monoclinic C₃₁H₁₉N₃ (No. 9), at 4.5 GPa by PET-OMat-S+D3(BJ) (machine-learned potential) -> volume per atom 8.2 A^3/atom; vs experimental value: C31H19N3 (Cc) at ambient pressure: volume 10.31 Å³/atom (102 K, diffraction)
tetragonal ZnRu₃Ta₈ (No. 123), at 8 GPa by DFT (r2SCAN) -> unit cell dimension a 3.180 Å, c-axis lattice parameter 18.94 Å, ρ 15.74 g/cm³, mean NN distance 2.724 Å, d_min(Ta–first shell) 2.689 Å, longest Ta–neighbour distance in the first coordination sphere 3.229 Å
Ag2Zn3Tl3 (R32) by PET-OMat-S (machine-learned potential) (remark: without LO-TO splitting) -> highest Γ-point phonon frequency 158 cm^-1
Ti7Cr (I4/mmm) by MACE-MPA-0 (machine-learned potential) -> ΔE_f 0.08 eV per atom
rhombohedral Ni₃Hf₂Y₂ (No. 166), on the lattice of Y2Hf2Ir3 by DFT (r2SCAN) -> mean NN distance 2.650 Å, average first-shell bond length around the Ni site 2.937 Å
orthorhombic NiCoFe₂Mn (No. 42), +2% uniaxial strain along [010], other dimensions held by HSE12s -> electronic DOS in a window of about ±0.2 eV centered on the Fermi energy 0.285 states/eV per atom, degree of spin polarisation around E_F -24.46 %, maximum local spin moment 3.758 μ_B
orthorhombic SnAg₂Rb₂Se₄ (No. 21) by hybrid DFT (HSE06) -> theoretical energy gap 1.85 eV
NiAs-type AlAs, +1% uniaxial strain along [0001] by DFT (r2SCAN) -> volume per atom 18.1 A^3/atom; vs experimental value: unstrained AlAs (F-43m): volume 22.67 Å³/atom (diffraction)
cubic CsPbCl3 (Pm-3m), -2% biaxial strain in the (001) plane by SCAN -> hole effective mass (harmonic mean over directions) 0.181 m_e, strain energy 7.333 meV atom⁻¹, average in-plane stress (σ_xx + σ_yy)/2 (tensile > 0) -1.455 GPa
Ti6PdSe2 (P-62m) by PET-OMat-S (machine-learned potential) -> elastic constant C44 64.74 GPa, VRH Poisson's ratio 0.299, longitudinal sound velocity v_l (polycrystalline) 5.839 km s⁻¹, speed of sound (shear waves, polycrystal) 3.127 km s⁻¹, Θ_D (elastic) 409.1 K
tetragonal Ga₃LiCa (No. 119) by DFT (r2SCAN) -> volume per atom 19.4 A^3/atom
tetragonal Ga₂CS (No. 115) by AM05 -> hole effective mass (harmonic mean over directions) 0.327 m_e
orthorhombic PtCoRuNb (No. 47), +1.5% biaxial strain in the (001) plane by PET-OMat-S (machine-learned potential) -> volume per atom 14.6 A^3/atom
tetragonal SnCd₂S₂Te (No. 139) by hybrid DFT (HSE06) (remark: doubtful: it includes the strain energy of another functional's geometry) -> ΔE_f -0.37 eV per atom
triclinic Pb₅GeO₈ (No. 2), -2% biaxial strain in the (001) plane by rev-vdW-DF2 -> strain energy 5.910 meV atom⁻¹, average in-plane stress (σ_xx + σ_yy)/2 (tensile > 0) -2.799 GPa
trigonal ordered GaSe₀.₆₂₅S₀.₃₇₅ (No. 156), -1% biaxial strain in the (0001) plane by rev-vdW-DF2 -> theoretical energy gap 1.15 eV
fcc Ag, +1.5% biaxial strain in the (110) plane, other dimensions held by DFT (LDA) -> electronic DOS in a window of about ±0.2 eV centered on the Fermi energy 0.276 states/eV per atom, ⟨v_F⟩ 13.88 10⁵ m/s
orthorhombic SnGa₄Sb₂Te (No. 42), Fmm2 order by DFT-PBEsol -> volume per atom 29.1 A^3/atom
chalcopyrite InCuTe₂, -2.25% uniaxial strain along [001] by r²SCAN0 -> theoretical energy gap 1.84 eV; vs experimental value: unstrained InCuTe2 (I-42d): band gap 0.95 eV
rhombohedral SnCd₂GeS₆ (No. 146), on the lattice of Zn2SnGeS6 by HSE06+D3(BJ) -> theoretical minimum vertical band gap 1.586 eV
orthorhombic Sn₃HfO₈ (No. 21) by DFT (r2SCAN) -> ΔE_f -2.32 eV per atom
orthorhombic UBC (No. 63) by hybrid DFT (HSE06) -> theoretical energy gap 0.00 eV
tetragonal Ga₄CoMn₃ (No. 123), -1% biaxial strain in the (110) plane by DFT-PBEsol -> volume per atom 12.5 A^3/atom
monoclinic ordered Mg₀.₂₅Zn₀.₇₅O (No. 8) by LAK -> theoretical energy gap 2.03 eV; vs experimental value: Mg0.25Zn0.75O (alloy, P63mc): band gap 3.83 eV (film, optical absorption)
monoclinic C₆I₂N₄S₂ (No. 14), at 6 GPa by r²SCAN+D3(BJ) -> volume per atom 14.2 A^3/atom
triclinic PbAg₂CaSSe₃ (No. 1) by MACE-MPA-0 (machine-learned potential) -> Hill shear modulus 10.69 GPa, VRH Young's modulus 29.07 GPa, VRH Poisson's ratio 0.360, longitudinal sound velocity v_l (polycrystalline) 2.920 km s⁻¹, speed of sound (shear waves, polycrystal) 1.366 km s⁻¹, Θ_D (elastic) 153.5 K
tetragonal Zn₂BeMgSe₄ (No. 121) by DFT (LDA) -> CBM effective mass 0.14 m_e
monoclinic AsSe (No. 14), +2% uniaxial strain along [010] by r²SCAN+D3(BJ) -> unit cell dimension a 6.726 Å, unit-cell edge length b 14.12 Å, c-axis lattice parameter 9.935 Å, ρ 4.722 g/cm³, mean NN distance 2.386 Å, d_min(As–first shell) 2.379 Å; vs experimental value: AsSe (P21/c): a = 6.73 Å (single crystal, single-crystal X-ray diffraction, on the paper's own axes); unstrained AsSe (monoclinic, P21/c): density 4.811 g/cm³
HAlTeO5 (C2/c) by hybrid DFT (HSE06) -> average distance from the Te site to its 4 nearest neighbors 1.799 Å
tetragonal RhSr₂H₅ (No. 107) by DFT (r2SCAN) -> incompressibility 45 GPa
NiAs-type NbS (P63/mmc), started as NiAs type by PBEsol+DMFT -> largest screened d-shell local moment in the paramagnetic phase 0.139 μ_B, largest instantaneous d-shell magnetic moment 1.692 μ_B, quasiparticle mass enhancement 1.123
tetragonal Cu₄Ag (No. 84) by EAM (force field) -> volume per atom 13.2 A^3/atom